Tl2Cu2ZrTe4 in P42/mcm | HSE06 hybrid DFT | calculated E_g 0.9 eV
Ba3B4O8Cl2 in P2/c | HSE06 hybrid DFT | calculated E_g 5.9 eV
KTlO2 in I4/mcm | HSE06 hybrid DFT | calculated E_g 2.1 eV
K2PdF4 in C2/m | DD-r²SCANH with spin-orbit coupling | calculated E_g 7.7 eV
RhZr2Se6 in P-31m | r2SCAN meta-GGA | calculated E_g 0.0 eV
LuAgTe2 in P3m1 | HSE06 hybrid DFT | calculated E_g 1.8 eV
LiLa2TaO6 in I4/m | HSE06 hybrid DFT | calculated E_g 5.1 eV
PI3 in P63 | HSE06+D3 | calculated E_g 2.7 eV
KZnBe3F9 in P-6c2 | r²SCAN0 | calculated E_g 10.0 eV
CsKTa2Se6 in Cm, start: HSE06 | GW (G0W0@HSE06) | calculated E_g 0.8 eV
Cs2LiVO4 in Cmc2_1 | HSE06 hybrid DFT | calculated E_g 5.6 eV; vs expt.: band gap 3.7 eV (orthorhombic Cmc21, powder, UV-vis-NIR diffuse reflectance)
Y2NBr3 in C2/m | HSE06 hybrid DFT | calculated E_g 2.8 eV
Ti2AuH2 in I4/mmm | rev-vdW-DF2 | calculated E_g 0.0 eV
Rb2Ag2HfS4 in C222 | HSE06 hybrid DFT | calculated E_g 2.9 eV
Cs2KCd3P3 in P-62m | r²SCANh | calculated E_g 1.0 eV
SrCaZn4N4 in P-3m1 | DD-RSH-CAM with spin-orbit coupling | calculated E_g 2.0 eV